DFT results

Q: What does PET-OMat-S (machine-learned potential) give for CsCl-type InLa [Pm3̄m, cubic]?
A: The shear modulus (Hill average) is 14.76 GPa, the Young's modulus (Hill average) is 40.05 GPa, the elastic constant C11 is 51.32 GPa, the elastic constant C12 is 44.19 GPa, the elastic constant C44 is 33.98 GPa and the Poisson's ratio (Hill average) is 0.357.

Q: What does SevenNet-0 (machine-learned potential) give for wurtzite CdSe [P63mc]?
A: The shear modulus (Hill average) is 12.34 GPa, the Young's modulus (Hill average) is 33.88 GPa, the elastic constant C11 is 61.98 GPa, the elastic constant C12 is 38.87 GPa, the elastic constant C13 is 32.67 GPa and the elastic constant C33 is 67.14 GPa.
In experiments on CdSe (P63mc), the shear modulus is 15.29 GPa (polycrystal, 295 K, from pulse-echo speeds of sound), the Young's modulus is 42 GPa, the C11 is 74.1 GPa, the C12 is 46.09 GPa (single crystal, 298 K), the C13 is 39.3 GPa (at room temperature, on a single crystal) and the C33 is 84.3 GPa (hexagonal, single crystal, 298 K).

Q: What does PET-OMat-S (machine-learned potential) give for PtFe3SiS2 [R-3m] (remark: doubtful: it relaxed to a cell whose proportions differ from the given one's by over 8%)?
A: The shear modulus (Hill average) is 53.92 GPa, the Young's modulus (Hill average) is 140.8 GPa, the elastic constant C11 is 171.6 GPa, the elastic constant C12 is 82.09 GPa, the elastic constant C13 is 93.47 GPa and the elastic constant C33 is 212.5 GPa.

Q: What does PET-OMat-S (machine-learned potential) give for Au₃In₂Sn [C2/m, monoclinic]?
A: The shear modulus (Hill average) is 8.76 GPa, the Young's modulus (Hill average) is 24.69 GPa, the Poisson's ratio (Hill average) is 0.410, the longitudinal speed of sound in a polycrystal is 2.240 km/s, the transverse speed of sound in a polycrystal is 0.874 km/s and the elastic Debye temperature is 104.2 K.

Task: estimate the MACE-MPA-0 (machine-learned potential) result for Mn₅Fe₃ [I4/mmm, tetragonal].
Answer: shear modulus (Hill average) 91.05 GPa, Young's modulus (Hill average) 228.3 GPa, elastic constant C11 304.4 GPa, elastic constant C12 25.59 GPa, elastic constant C13 118.0 GPa and elastic constant C33 264.9 GPa

Q: What does MACE-MPA-0 (machine-learned potential) give for Hg₂Sn₂SeTe₃ [P4/mmm, tetragonal]?
A: The shear modulus (Hill average) is 15.39 GPa, the Young's modulus (Hill average) is 40.82 GPa, the elastic constant C11 is 63.03 GPa, the elastic constant C12 is 35.67 GPa, the elastic constant C13 is 24.11 GPa and the elastic constant C33 is 59.61 GPa.

Task: estimate the SevenNet-0 (machine-learned potential) result for Nb₂VRu₃Si₃ [Amm2, orthorhombic].
Answer: shear modulus (Hill average) 43.62 GPa and Young's modulus (Hill average) 122.5 GPa

Task: estimate the DFT (PBEsol) result for K₂TaNbO₆ [Fm3̄m, cubic].
Answer: shear modulus (Hill average) 123.8 GPa, Young's modulus (Hill average) 307.2 GPa, elastic constant C11 434.8 GPa, elastic constant C12 78.11 GPa and elastic constant C44 96.67 GPa

Q: What does PET-OMat-S (machine-learned potential) give for Zr₃Ta₃In₄ [Amm2, orthorhombic]?
A: The shear modulus (Hill average) is 58.72 GPa and the Young's modulus (Hill average) is 150.9 GPa.

Q: What does MACE-MPA-0 (machine-learned potential) give for TaOSe [Cmmm]?
A: The shear modulus (Hill average) is 63.33 GPa, the Young's modulus (Hill average) is 164.2 GPa, the Poisson's ratio (Hill average) is 0.296, the longitudinal speed of sound in a polycrystal is 4.909 km/s, the transverse speed of sound in a polycrystal is 2.641 km/s and the elastic Debye temperature is 342.6 K.

Task: estimate the PET-OMat-S (machine-learned potential) result for PtP2 [C2/c].
Answer: shear modulus (Hill average) 66.40 GPa, Young's modulus (Hill average) 169.4 GPa, Poisson's ratio (Hill average) 0.276, longitudinal speed of sound in a polycrystal 5.082 km/s, transverse speed of sound in a polycrystal 2.829 km/s and elastic Debye temperature 363.7 K

Task: estimate the vdW-DF-C09 result for ZrS2 [P-3m1].
Answer: shear modulus (Hill average) 31.56 GPa, Young's modulus (Hill average) 76.57 GPa, elastic constant C11 143.2 GPa, elastic constant C12 29.25 GPa and elastic constant C13 12.51 GPa

Q: What does SevenNet-0 (machine-learned potential) give for CrAsO4 [Cmcm] (remark: not the ground state)?
A: The shear modulus (Hill average) is 46.47 GPa, the Young's modulus (Hill average) is 118.7 GPa, the Poisson's ratio (Hill average) is 0.277, the longitudinal speed of sound in a polycrystal is 5.815 km/s, the transverse speed of sound in a polycrystal is 3.232 km/s and the elastic Debye temperature is 469.7 K.

Task: estimate the DFT (PBE) result for Ba2CaMoO6 [I4/m].
Answer: shear modulus (Hill average) 33.00 GPa, Young's modulus (Hill average) 90.01 GPa, elastic constant C11 178.4 GPa, elastic constant C12 74.33 GPa and elastic constant C13 69.05 GPa

Task: estimate the SevenNet-0 (machine-learned potential) result for nitratine (NaNO3) [R-3c].
Answer: shear modulus (Hill average) 11.90 GPa, Young's modulus (Hill average) 31.20 GPa, Poisson's ratio (Hill average) 0.311, longitudinal speed of sound in a polycrystal 4.478 km/s, transverse speed of sound in a polycrystal 2.344 km/s and elastic Debye temperature 331.7 K
Measurements on it find a shear modulus of 12 GPa (nitratine, single crystal, 298 K, isotropic average) and a longitudinal speed of sound of 5.31 km/s (298 K).

Task: estimate the MACE-MPA-0 (machine-learned potential) result for InAlN2 [P3m1].
Answer: shear modulus (Hill average) 64.30 GPa, Young's modulus (Hill average) 168.2 GPa, elastic constant C11 232.5 GPa, elastic constant C12 101.8 GPa, elastic constant C13 88.38 GPa and elastic constant C33 296.8 GPa

Q: What does DFT-LDA give for BaAlS2F [P4/mmm]?
A: The shear modulus (Hill average) is 59.99 GPa, the Young's modulus (Hill average) is 145.8 GPa, the elastic constant C11 is 160.5 GPa, the elastic constant C12 is 47.37 GPa, the elastic constant C13 is 53.01 GPa and the elastic constant C33 is 141.6 GPa.

Q: What does MACE-MPA-0 (machine-learned potential) give for CoPd3Si4 [Pm]?
A: The shear modulus (Hill average) is 64.90 GPa, the Young's modulus (Hill average) is 171.0 GPa, the Poisson's ratio (Hill average) is 0.317, the longitudinal speed of sound in a polycrystal is 5.765 km/s, the transverse speed of sound in a polycrystal is 2.982 km/s and the elastic Debye temperature is 412.9 K.

Q: What does r2SCAN meta-GGA give for niningerite (magnesium monosulfide)?
A: The shear modulus (Hill average) is 58.33 GPa, the Young's modulus (Hill average) is 141.2 GPa, the elastic constant C11 is 153.9 GPa, the elastic constant C12 is 44.69 GPa and the elastic constant C44 is 60.96 GPa.

Task: estimate the MEAM (force field) result for CoCu [R3̄m, rhombohedral].
Answer: shear modulus (Hill average) 67.04 GPa, Young's modulus (Hill average) 180.6 GPa, energy relative to the P2/m structure -19.26 meV/atom, Poisson's ratio (Hill average) 0.347, longitudinal speed of sound in a polycrystal 5.719 km/s and transverse speed of sound in a polycrystal 2.766 km/s

Task: estimate the SevenNet-l3i5 (machine-learned potential) result for ordered Mg₀.₅Zn₀.₅O [P3m1, trigonal].
Answer: shear modulus (Hill average) 42.51 GPa, Young's modulus (Hill average) 114.1 GPa, elastic constant C11 187.1 GPa, elastic constant C12 102.9 GPa, elastic constant C13 88.11 GPa and elastic constant C33 158.0 GPa

Q: What does MACE-MPA-0 (machine-learned potential) give for CuAlSn₂O₆ [R3, rhombohedral]?
A: The shear modulus (Hill average) is 64.78 GPa, the Young's modulus (Hill average) is 171.9 GPa, the elastic constant C11 is 294.9 GPa, the elastic constant C12 is 151.8 GPa, the elastic constant C13 is 99.02 GPa and the elastic constant C33 is 228.6 GPa.

Task: estimate the GFN1-xTB (tight binding) result for Al₃P₂As [Imm2, orthorhombic].
Answer: shear modulus (Hill average) 35.38 GPa, Young's modulus (Hill average) 90.72 GPa, Poisson's ratio (Hill average) 0.282, Vickers hardness (empirical estimate) 5.342 GPa, longitudinal speed of sound in a polycrystal 6.437 km/s and transverse speed of sound in a polycrystal 3.546 km/s

Q: What does r2SCAN meta-GGA give for ruthenium diphosphide (RuP₂) [Pnnm, orthorhombic] (at the lattice parameters of RuAs₂)?
A: The shear modulus (Hill average) is 109.0 GPa, the Young's modulus (Hill average) is 233.4 GPa, the Poisson's ratio (Hill average) is 0.071, the longitudinal speed of sound in a polycrystal is 6.640 km/s and the transverse speed of sound in a polycrystal is 4.513 km/s.

Task: estimate the PET-OMat-S (machine-learned potential) result for NaKH₂S₂ [Pccm, orthorhombic] (remark: doubtful: it relaxed to a cell whose proportions differ from the given one's by over 8%).
Answer: shear modulus (Hill average) 5.47 GPa, Young's modulus (Hill average) 14.02 GPa, Poisson's ratio (Hill average) 0.282, longitudinal speed of sound in a polycrystal 3.626 km/s, transverse speed of sound in a polycrystal 1.997 km/s and elastic Debye temperature 224.0 K

Q: What does SevenNet-0 (machine-learned potential) give for Mg₁₀GaBi [C2, monoclinic]?
A: The shear modulus (Hill average) is 7.17 GPa and the Young's modulus (Hill average) is 20.23 GPa.

Q: What does DFT (PBE) give for InAlAsBi [Pmm2, orthorhombic] (remark: doubtful)?
A: The shear modulus (Hill average) is 23.05 GPa, the Young's modulus (Hill average) is 58.90 GPa, the Poisson's ratio (Hill average) is 0.277, the longitudinal speed of sound in a polycrystal is 3.623 km/s, the transverse speed of sound in a polycrystal is 2.011 km/s and the elastic Debye temperature is 212.3 K.

Q: What does PET-OMat-S (machine-learned potential) give for LiScSTe [Pmm2, orthorhombic]?
A: The shear modulus (Hill average) is 30.38 GPa, the Young's modulus (Hill average) is 75.87 GPa, the Poisson's ratio (Hill average) is 0.249, the longitudinal speed of sound in a polycrystal is 4.847 km/s, the transverse speed of sound in a polycrystal is 2.803 km/s and the elastic Debye temperature is 327.1 K.

Task: estimate the MACE-MPA-0 (machine-learned potential) result for ordered Sn₀.₃Ge₀.₄Si₀.₃ [Cm, monoclinic].
Answer: shear modulus (Hill average) 25.37 GPa, Young's modulus (Hill average) 66.67 GPa, Poisson's ratio (Hill average) 0.314, Vickers hardness (empirical estimate) 3.830 GPa, longitudinal speed of sound in a polycrystal 4.436 km/s and transverse speed of sound in a polycrystal 2.309 km/s

Q: What does PET-OMat-S (machine-learned potential) give for InGa2P3 [P63mc]?
A: The shear modulus (Hill average) is 39.55 GPa, the Young's modulus (Hill average) is 99.19 GPa, the elastic constant C11 is 120.2 GPa, the elastic constant C12 is 43.74 GPa, the elastic constant C13 is 31.70 GPa and the elastic constant C33 is 151.0 GPa.

Q: What does DFT-LDA give for SnGeBi₄S₈ [C2/m, monoclinic]?
A: The shear modulus (Hill average) is 32.06 GPa, the Young's modulus (Hill average) is 79.08 GPa and the Poisson's ratio (Hill average) is 0.233.

Q: What does MACE-MPA-0 (machine-learned potential) give for TaCu [P6̄m2, hexagonal]?
A: The shear modulus (Hill average) is 17.24 GPa, the Young's modulus (Hill average) is 49.61 GPa, the elastic constant C11 is 178.0 GPa, the elastic constant C12 is 172.2 GPa, the elastic constant C13 is 71.28 GPa and the elastic constant C33 is 234.3 GPa.